{"compound": "potassium magnesium bromide KMgBr3", "space_group": "Pm", "method": "r²SCAN", "atomic volume [Å³/atom]": 33.8}
{"compound": "barium lead mercury fluoride BaPbHgF6", "space_group": "P-6", "method": "HSE06", "calculated min. direct gap [eV]": 4.69}
{"compound": "lanthanum rhodium antimonide LaRhSb", "space_group": "P63/mmc", "method": "r²SCAN", "enthalpy of formation [eV/atom]": -1.08}
{"compound": "intermetallic Ti3Cu", "space_group": "P4/mmm", "method": "PBE", "shear modulus G [GPa]": 54, "E-modulus [GPa]": 141}
{"compound": "LiPO2F2", "space_group": "Pnma", "method": "PBE0", "calculated electronic band gap [eV]": 8.52}
{"compound": "RbIn2Cl2F5", "space_group": "I4/mmm", "method": "r2SCAN+rVV10", "enthalpy of formation [eV/atom]": -2.50}
{"compound": "lead actinium nickel oxide PbAcNi2O6", "space_group": "Fm-3m", "method": "r²SCAN", "maximum atomic magnetic moment μ_max [μ_B]": 0.94, "net magnetization [T]": 0.20, "modulus of the electron spin polarization P(EF) [%]": 36, "energy change from FM to the most stable non-FM ordering [meV per magnetic atom]": 42}
{"compound": "NiGeO3", "space_group": "R3c", "method": "r2SCAN+U", "enthalpy of formation [eV/atom]": -1.60}
{"compound": "sodium lithium barium fluoride NaLi2Ba3F9", "space_group": "P63/mmc", "system": "compare: mixture", "method": "PBE against the same mixture", "formation energy from competing phases (GGA-PBE) [meV atom⁻¹]": 51}
{"compound": "CsCd4Sb3", "space_group": "P4/mmm", "method": "r2SCAN+rVV10", "crystallographic density Dx [g cm⁻³]": 6.20, "energy above the convex hull of competing phases [meV atom⁻¹]": 2, "E_coh per atom [eV/atom]": 2.09}
{"compound": "manganese palladium fluoride MnPdF6", "space_group": "P21/c", "method": "r2SCAN+U", "maximum atomic magnetic moment μ_max [μ_B]": 2.67, "net magnetization [T]": 0.56, "energy change from FM to the most stable non-FM ordering [meV per magnetic atom]": 3}
{"compound": "lutetium chromium selenide LuCrSe3", "space_group": "Cmcm", "method": "r²SCAN", "net spin moment [Bohr magnetons per atom]": 0.60}
{"compound": "mercury chloride HgCl", "space_group": "Immm", "method": "r2SCAN+rVV10", "atomic volume [Å³/atom]": 26.8, "expt.": "HgCl (I4/mmm): volume 27.35 Å³/atom (diffraction)"}
{"compound": "VGeAs", "space_group": "P21/m", "system": "spin-unpolarized", "method": "r²SCAN", "crystallographic density Dx [g cm⁻³]": 6.97, "E_coh per atom [eV/atom]": 4.02, "electronic DOS g(EF) [per eV per atom]": 0.396}
{"compound": "ThP2O7", "space_group": "R-3", "method": "DD-r2SCANH with spin-orbit coupling", "DD-r²SCANH Eg(min. direct) − Eg(fundamental) [eV]": 0.00}
{"compound": "Rb3CuO2", "space_group": "P42/mnm", "method": "an optimally tuned hybrid (PBE-based, with a spin-orbit correction)", "calculated difference between the minimum direct gap and the fundamental gap with the optimally tuned hybrid functional [eV]": 0.00}
{"compound": "rock-salt NpTe", "method": "r²SCAN", "maximum atomic magnetic moment μ_max [μ_B]": 3.99, "net magnetization [T]": 0.00, "modulus of the electron spin polarization P(EF) [%]": 0.0}
{"compound": "barium yttrium iron oxide BaYFe4O8", "space_group": "P1", "method": "r2SCAN+U", "net spin moment [Bohr magnetons per atom]": 0.07}
{"compound": "yttrium manganese iridium silicide YMn2Ir4Si2", "space_group": "I4/mmm", "method": "r²SCAN", "crystallographic density Dx [g cm⁻³]": 12.28, "energy above the convex hull of competing phases [meV atom⁻¹]": 10, "E_coh per atom [eV/atom]": 6.23, "electronic DOS g(EF) [per eV per atom]": 0.26}
{"compound": "niobium oxide Nb4O5", "space_group": "Cmmm", "method": "PBE", "net spin moment [Bohr magnetons per atom]": 0.00}
{"compound": "CuB3As2S2", "space_group": "P-4m2", "method": "r²SCAN", "atomic volume [Å³/atom]": 14.0}
{"compound": "tantalum iron boride TaFeB", "space_group": "P-62m", "method": "r²SCAN", "enthalpy of formation [eV/atom]": -0.56}
{"compound": "praseodymium cobalt boride PrCo4B", "space_group": "P6/mmm", "method": "r²SCAN", "crystallographic density Dx [g cm⁻³]": 8.26}
{"compound": "manganese rhodium nitride MnRh2N", "space_group": "I4/mmm", "method": "PBE", "crystallographic density Dx [g cm⁻³]": 9.73, "energy above the convex hull of competing phases [meV atom⁻¹]": 128, "E_coh per atom [eV/atom]": 5.18, "electronic DOS g(EF) [per eV per atom]": 1.13}
{"compound": "Li4NdPt4", "space_group": "I4/m", "method": "r²SCAN", "remark": "4f moments left out", "net spin moment [Bohr magnetons per atom]": 0.00}
{"compound": "orthorhombic MgSnN2", "method": "PBE", "calculated electronic band gap [eV]": 1.07, "expt.": "MgSnN2 (alloy, Fm-3m): band gap 2.3 eV"}
{"compound": "Ti2Ni", "space_group": "I4/mcm", "method": "PBE", "net spin moment [Bohr magnetons per atom]": 0.00}
{"compound": "rubidium chromium bromide RbCrBr3", "space_group": "Pm-3m", "method": "PBE", "crystallographic density Dx [g cm⁻³]": 4.17, "energy above the convex hull of competing phases [meV atom⁻¹]": 70, "E_coh per atom [eV/atom]": 2.91, "electronic DOS g(EF) [per eV per atom]": 0.18}
{"compound": "CsLuHgTe3", "space_group": "Cmcm", "method": "r²SCAN", "crystallographic density Dx [g cm⁻³]": 6.60, "energy above the convex hull of competing phases [meV atom⁻¹]": -13, "E_coh per atom [eV/atom]": 3.17}
{"compound": "LiAlSi2O6", "space_group": "I-4", "method": "r2SCAN+D4", "atomic volume [Å³/atom]": 12.0, "expt.": "LiAlSi2O6 (C2/c): volume 9.76 Å³/atom (298 K, diffraction)"}
{"compound": "PaHfRu2", "space_group": "Fm-3m", "method": "r²SCAN", "crystallographic density Dx [g cm⁻³]": 13.72, "E_coh per atom [eV/atom]": 6.78, "electronic DOS g(EF) [per eV per atom]": 1.195}
{"compound": "sodium cadmium selenide Na2CdSe2", "space_group": "Cc", "method": "r2SCAN+rVV10", "enthalpy of formation [eV/atom]": -1.04}